DFT (PBE) gives TiCoO3 (space group R-3) (remark: doubtful) a magnetic moment of 0.60 μB/atom. DFT (PBE) gives the (001) facet of TaSi₂ (tantalum disilicide) (space group Fddd, orthorhombic) (6.5 Å film) a surface energy of 2.28 J/m2. DFT (PBEsol) predicts that CdSiO₃ (cadmium metasilicate) (space group C2/m, monoclinic) has a volume of 9.9 Å³/atom. As measured, CdSiO3 (P21/c) has a volume of 12.62 Å³/atom (293 K, diffraction). PBEsol+U predicts that the (001) facet of karrooite (magnesium dititanate) (space group Cmcm, orthorhombic) (5.0 Å film) (remark: doubtful: it includes the strain energy of another functional's geometry) has a surface energy of 1.60 J/m2. DFT-LDA gives antiperovskite Ca3PbO (space group Pm-3m) a volume of 21.3 Å³/atom. Experimentally, it has a volume of 22.77 Å³/atom (diffraction). DFT (PBEsol) predicts that Al substituting for Ge (site 1 of 5) in Si7Ge5N16 (space group P1) (1 in 5) (remark: doubtful) has a net spin moment of the cell of 0.499 μB and a largest spin moment on one atom of 0.103 μB. r2SCAN meta-GGA gives BeO (space group P42/mnm) a computed smallest direct gap of 8.078 eV. Experimentally, BeO (P63mc) has a band gap of 10.5 eV. DFT (PBE) predicts that a neutral Mg-site vacancy (site 1 of 2) in Mg₄ZnO₅ (space group R-3m, rhombohedral) (40-atom cell) has a mean outward shift of the defect site's first shell of neighbours of 0.112 Å and a largest shift of a host atom of 0.115 Å. r2SCAN+rVV10 gives PbO (lead(II) oxide) (space group Pmn2₁, orthorhombic) (remark: doubtful: it includes the strain energy of another functional's geometry) a formation energy of -1.27 eV/atom. As measured, PbO (phase not stated) has a formation enthalpy of -217.32 kJ/mol (298.15 K). r2SCAN+rVV10 gives substitutional I on the S site in O3-type sodium chromium disulfide (space group R-3m, rhombohedral) (1 in 14) (remark: doubtful: it includes the strain energy of another functional's geometry) a substitution energy of 1.88 eV. PBE+D4 gives a neutral Te interstitial in Li2Sr2CTe (space group Pmn21) (24-atom cell, from the pure elements) (remark: doubtful: it includes the strain energy of another functional's geometry) a formation energy of -0.37 eV. r2SCAN+D3(BJ) gives a sheet of In2SeS (space group Cm) (1 layer) a mean distance to the nearest neighbour of 2.574 Å, a height between the outermost atoms of 3.245 Å, a lattice constant a of 3.968 Å and a lattice constant b of 11.02 Å. PET-OMat-S (machine-learned potential) gives Ni2Al5 (space group C2/m) (remark: without LO-TO splitting) a highest zone-center phonon of 377 cm-1. DFT (PBE) predicts that a neutral Sn-site vacancy in KAu₄Sn₂ (space group I4/mcm, tetragonal) (28-atom cell) has a density of states within about 0.4 eV of the Fermi level of 0.340 states/eV per atom. PET-OMat-S (machine-learned potential) predicts that CdMnO₂ (space group Cm, monoclinic) has a shear modulus (Hill average) of 22.54 GPa, a Young's modulus (Hill average) of 62.78 GPa, a highest zone-centre vibration of the computed cell of 470.2 cm⁻¹, a Poisson's ratio (Hill average) of 0.393, a longitudinal speed of sound in a polycrystal of 4.897 km/s and a transverse speed of sound in a polycrystal of 2.060 km/s. revPBE gives a neutral Mo-site vacancy in HfZrMo₄ (space group F-43m, cubic) (24-atom cell, from the pure elements) (remark: doubtful: it includes the strain energy of another functional's geometry) a formation energy of 2.86 eV. PET-OMAD-S (machine-learned potential) gives the (100) facet of InAl₂As₂Sb (space group Imm2, orthorhombic) (4.2 Å film) a surface energy of 0.54 J/m2. DFT-LDA gives the (100) facet of SrCu₂O₃ (space group Cmmm, orthorhombic) (5.9 Å film) (remark: doubtful: it includes the strain energy of another functional's geometry) a surface energy of 1.29 J/m2. DFT (PBE) predicts that a neutral Ta-site vacancy (site 3 of 3) in Ta₃VO₁₀ (space group Amm2, orthorhombic) (28-atom cell) (remark: doubtful: the moment doesn't fit the electron count, so bands are partly filled on this k-mesh) has a net spin moment of the cell of 3.9 μB and a largest spin moment on one atom of 0.839 μB. DFT (PBE) predicts that Ag2InGaTe4 (space group I-4) (remark: doubtful: it includes the strain energy of another functional's geometry) has an energy of mixing from AgInTe2 and AgGaTe2 in the I-42d structure of 1.304 meV/atom. DFT (PBEsol) predicts that the (010) surface of HfZrH4 (space group C2/m) (5.3 Å film) has a work function of 2.21 eV. DFT-LDA predicts that the (110) surface of Ta2VC3 (space group I4/mmm) (4.4 Å film) has a density of states within about 0.2 eV of the Fermi level of 0.446 states/eV per atom. DFT (PBE) gives orthorhombic TaNi₃ a volume of 12.4 Å³/atom. In the lab, TaNi3 (Pmmn) shows a volume of 12.22 Å³/atom (diffraction). PET-OMat-S (machine-learned potential) predicts that the (010) facet of GeSiO₄ (space group P2₁2₁2, orthorhombic) (7.0 Å film) has a surface energy of 1.14 J/m2. DFT-LDA gives the (0001) facet of Li₂AuP (space group P6₃/mmc, hexagonal) (15.6 Å film) a density of states within about 0.2 eV of the Fermi level of 0.074 states/eV per atom. PBE+D3(BJ) predicts that substitutional S on the Br site in CuBrI (space group P-4m2, tetragonal) (1 in 8) has a density of states within about 0.4 eV of the Fermi level of 0.963 states/eV per atom. HSE06 hybrid DFT gives substitutional P on the O site (2-fold site) in PbTiO₃ (lead titanate) (space group Cmm2, orthorhombic) (under -2.4% of biaxial strain in the (110) plane, 1 in 24) (remark: doubtful) a computed widest gap near the Fermi level of 1.248 eV. DFT (PBEsol) gives a neutral Os-on-As antisite in LaOs4As12 (space group Im-3) (34-atom cell) a mean outward shift of the defect site's first shell of neighbours of -0.101 Å and a largest shift of a host atom of 0.155 Å. DFT-LDA predicts that Ru3Pt (space group Imm2) (remark: doubtful: it includes the strain energy of another functional's geometry) has an energy of mixing from Ru and Pt in the P63/mmc structure of 37.35 meV/atom. DFT (PBEsol) gives a 2D sheet of HfPtS₂Se₂ (space group Pm, monoclinic) (1 layer) (remark: doubtful) an ionization potential of 5.71 eV. DFT (PBEsol) predicts that substitutional Au on the Zn site (12-fold site) in SrZn₁₃ (space group Fm-3c, cubic) (1 in 26) has a lattice constant a of 12.11 Å, a mean distance from the doped site to its 12 nearest neighbours of 2.666 Å and a change in volume per atom of 1.698 %. DFT (PBE) predicts that a neutral Zr vacancy in ZrW2 (space group I41/amd) (under -2.4% of biaxial strain in the (001) plane, 24-atom cell) has a mean outward shift of the defect site's first shell of neighbours of -0.009 Å and a largest shift of a host atom of 0.028 Å.